{"formula": "LiLa3Mn2O9", "sg": "P-3c1", "xc": "r2SCAN+U", "crystal density [g/cm^3]": 6.58, "energy relative to competing phases [meV per atom]": -42}
{"formula": "CuCrSe2", "sg": "P63mc", "xc": "r2SCAN", "volume [Å^3/atom]": 19.1, "lab value": "CuCrSe2 (R3m): volume = 18.89 Å³/atom (diffraction)"}
{"formula": "LaMnC", "sg": "P4/nmm", "xc": "r2SCAN", "crystal density [g/cm^3]": 6.46, "energy relative to competing phases [meV per atom]": 68, "cohesive energy [eV/atom]": 5.09, "total DOS at the Fermi energy [per eV per atom]": 0.66}
{"formula": "Ga2 Na1 Se4 Tl1", "sg": "I422", "xc": "r2SCAN+rVV10", "heat of formation [eV/atom]": -0.83}
{"formula": "O1 V1", "sg": "Pmmn", "case": "compare: mixture", "xc": "LDA", "volume V calculated within the local density approximation (LDA) [Å^3/atom]": 8.57, "LDA formation energy [eV/atom]": -1.952, "LDA max. site moment [μ_B]": 1.21, "lab value": "O1 V1 (Fm-3m): volume = 8.57 Å³/atom (diffraction), formation enthalpy = -420 kJ/mol (298 K)"}
{"formula": "K4 O4 Rh1", "sg": "I4/m", "xc": "r2SCAN", "heat of formation [eV/atom]": -1.33}
{"formula": "Mn3 Pt1", "sg": "P4̄m2", "xc": "r2SCAN", "volume [Å^3/atom]": 14.6, "lab value": "Mn3 Pt1 (Pm-3m): volume = 14.08 Å³/atom (diffraction)"}
{"formula": "Co1 I1 La2 Ni1", "sg": "P6̄m2", "xc": "r2SCAN", "remark": "the magnetic order is undecided", "net magnetization [μB per atom]": 0.00}
{"formula": "Na2ZnTiO4", "sg": "C2221", "xc": "r2SCAN", "volume [Å^3/atom]": 14.0}
{"formula": "RbKO", "sg": "R-3m", "xc": "vdW-DF3-opt2", "energy relative to competing phases [meV per atom]": 29}
{"formula": "Cr1 F6 Li1 V1", "sg": "P3̄1c", "xc": "r2SCAN+U", "net magnetization [μB per atom]": 0.67}
{"formula": "Hg2 In2 K1", "sg": "I4/mmm", "xc": "r2SCAN", "volume [Å^3/atom]": 28.9}
{"formula": "I-AuBr", "sg": "I4₁/amd", "xc": "r2SCAN+rVV10", "heat of formation [eV/atom]": -0.08, "lab value": "AuBr (phase not stated): formation enthalpy = -14 kJ/mol (298 K)"}
{"formula": "Pb3V2O8", "sg": "C2", "xc": "PBE", "net magnetization [μB per atom]": 0.00}
{"formula": "Na4 O4 Pb1", "sg": "P1̄", "xc": "r2SCAN", "net magnetization [μB per atom]": 0.00}
{"formula": "LaNiSb2", "sg": "P4/nmm", "xc": "r2SCAN+rVV10", "heat of formation [eV/atom]": -0.86}